Calculated properties

TaSc8 (No. 139), neutral hydrogen at an interstitial site, supercell size: 27 atoms by SCAN+rVV10 => electronic density of states near the Fermi level (within about 0.4 eV) 1.374 states/eV per atom
InAl5P2As3Sb (No. 25) by r2SCAN => cell volume per atom 23.9 Å3/atom
fergusonite LaNbO4 (C2/c), Mo substituting for La, 1 in 4 by HSE06 (remark: doubtful) => calculated largest energy gap near the Fermi level 2.650 eV; vs measured: undoped LaNbO4 (monoclinic fergusonite, C2/c): band gap 4.35 eV (powder, UV-vis diffuse reflectance)
cubic palladium diselenide, lead replacing palladium, x_Pb = 25% by GAM => calculated energy gap between occupied and unoccupied states 0.000 eV
AlInSc4N6 (No. 25), antimony replacing nitrogen (site 1 of 6), on 1 of 24 sublattice sites by LDA (remark: doubtful: it includes the strain energy of another functional's geometry) => energy of substitution 8.15 eV
Ga2Mo3TiC2 (No. 156), neutral gallium on the molybdenum site (site 3 of 3), supercell size: 32 atoms by mBEEF => electronic density of states near the Fermi level (within about 0.4 eV) 0.463 states/eV per atom
ZnLa3O6 (No. 36), neutral lanthanum vacancy (site 1 of 2), supercell size: 40 atoms by r2SCAN => electronic density of states near the Fermi level (within about 0.4 eV) 0.892 states/eV per atom
PtWNb6(100) surface (No. 139), 11.4 Å slab by PBEsol => calculated bandgap energy 0.00 eV
ordered HgS0.4Se0.4Te0.2(100) surface (No. 119), 8.7 Å slab by HSE06 => VBM depth below vacuum 5.63 eV
rhombohedral arsenic tritelluride, palladium replacing tellurium (3-fold site), on 1 of 21 sublattice sites by LDA (remark: doubtful: it includes the strain energy of another functional's geometry) => energy of substitution 0.44 eV
Zr2TiN2 (C2/m), neutral N vacancy (next to 2 Ti and 4 Zr), 30-atom cell by optPBE-vdW => electronic density of states near the Fermi level (within about 0.4 eV) 0.511 states/eV per atom
CaAg4P2 (P42/mnm) by r2SCAN => electronic density of states near the Fermi level (within about 0.4 eV) 0.138 states/eV per atom